Formula, Space group, System, Method, Remark, Result, lab value
C2N3Ta2W3, #156, -, HSE06, -, formation energy -0.5 eV per atom, -
AlB2-type B2Y, #191, -, PBEsol, -, formation energy -0.6 eV per atom, -
Cd6SSeTe4, #5, cell parameters taken from Hg6SeSTe4, HSE06, -, computed minimum direct band gap 0.441 eV, -
HfCoNiSi3, R3m, +1% biaxial strain in the (0001) plane, PBEsol, without LO-TO splitting, highest optical phonon frequency at Γ 339 cm-1, -
AcCsF4, #123, "ε = +3% along [001], all other strain components zero", WC, -, computed minimum direct band gap 6.311 eV, -
Cl6HgNb2, #12, -, r2SCAN+D3(BJ)+SOC, -, volume per atom 24 Å3/atom, -
Ga2SnTe, I-42d, -, revTPSS, -, volume per atom 30 Å3/atom, -
HfRh4Zr, #216, -, LDA, -, volume per atom 16 Å3/atom, -
Cd2SeTe3Zn2, #25, -, TPSSh, -, computed band gap Eg 1.5 eV, -
CuNiSb2Sr2, #187, -, AM05, -, formation energy -0.6 eV per atom, -
Ba3Lu4O9, R32, -, SevenNet-0 (machine-learned potential), without LO-TO splitting, highest optical phonon frequency at Γ 667 cm-1, -
hcp Ni, #194, -, PBEsol, -, volume per atom 10 Å3/atom, Ni (Fm-3m): volume 10.94 Å³/atom (diffraction)
Hf3Te2, I4/mmm, -, LDA (VWN), -, DOS within ~0.4 eV of EF 0.600 states/eV per atom, -
Sr2Pb, Fm-3m, -, PBEsol, -, c44 12.66 GPa; Voigt-Reuss-Hill Poisson ratio ν_VRH 0.246; vL (polycrystal) 3.008 km/s; vt (polycrystal) 1.745 km/s; Debye temperature from elastic constants 165.3 K, -
Ga2In2STe3, #156, -, HSEsol, -, computed minimum direct band gap 0.573 eV, -
CdMg2S6Zn3, #156, -, r2SCAN, -, average electron effective mass 0.26 m0, -
BaSb2SnZn, #36, pressurized to 3 GPa, r2SCAN, -, largest Sn–ligand distance in the first coordination shell 2.977 Å; volume change -7.225 %, -
Zr4W, I4/m, on the lattice of Ta4W, vdW-DF3-opt1, -, DOS within ~0.2 eV of EF 1.121 states/eV per atom, -
CdPb2Se4Sn, #10, -, LDA, -, compression modulus 62 GPa, -
CaPb2SnTe4, #10, "ε_[001] = -1.2%, uniaxial", r2SCAN, without LO-TO splitting, highest optical phonon frequency at Γ 168 cm-1, -
Cu2FeI4, #121, -, HSE03, -, volume per atom 33 Å3/atom, -
As4NbTa, #8, -, r2SCAN, -, formation energy -0.6 eV per atom, -
CoLi2O2S2Sr2, #139, "ε_[001] = -0.75%, uniaxial", MACE-MPA-0 (machine-learned potential), doubtful: it relaxed to a cell whose proportions differ from the given one's by over 8%; without LO-TO splitting, highest optical phonon frequency at Γ 491 cm-1, -
Te2W, #160, ε_biax = +1.5% in the (0001) plane, HSE06, -, computed band gap Eg 1.1 eV, "Te2W (1T' monolayer, Pmn21): band gap 0.06 eV (monolayer, film, doped, ARPES)"
Ag4InSe8Y3, #12, -, HSE06, -, computed minimum direct band gap 1.363 eV, -
KScSe2, #166, -, MS1, -, volume per atom 27 Å3/atom, -
CaIn2Pd4Y, #187, -, PBEsol, -, softest optical mode frequency at q = 0 (negative if unstable) 57.92 cm-1; basal-plane ρe-ph at 300 K 10.90 micro-ohm cm; phonon-limited electrical resistivity ρc at 300 K 24.50 micro-ohm cm; electron-phonon coupling constant λ 0.297; mean free path of electrons at 300 K 9.602 nm, -
Cu4Pd, #87, "ε = +2.25% along [001], all other strain components zero", MACE-MPA-0 (machine-learned potential), -, elastic strain energy 3.388 meV per atom; uniaxial stress (tension positive) 3.679 GPa, -
AlGaNbTi, #47, ε_biax = -1% in the (100) plane, r2SCAN, -, volume per atom 16 Å3/atom, -
Cs2GaSe6Tl, #8, -, HSE06, -, computed band gap Eg 0.7 eV, -
Cl3I3In4Na2, #5, -, SCAN, doubtful: it includes the strain energy of another functional's geometry, formation energy -1.1 eV per atom, -
AuCuHgS4Si, #82, -, HISS, -, computed band gap Eg 1.7 eV, -